## Hg6S2Se3Te [Pm]
GGA-PBEsol results
average volume per atom: 28.7 Å³ per atom

## carbon [Cmcm]
GFN1-xTB (tight binding) results
average volume per atom: 6.0 Å³ per atom
experiment: C (Fd-3m): volume = 5.67 Å³/atom (303 K, diffraction)

## Bi2PS [R-3m], in the Bi2AsS lattice
r²SCAN results
mean NN distance: 2.955 angstrom
average of the 6 shortest interatomic distances from the P site: 2.930 angstrom

## TaRu2Ni3Al4 [P4mm]
r²SCAN results
DOS within ~0.2 eV of E_F: 0.512 states/eV per atom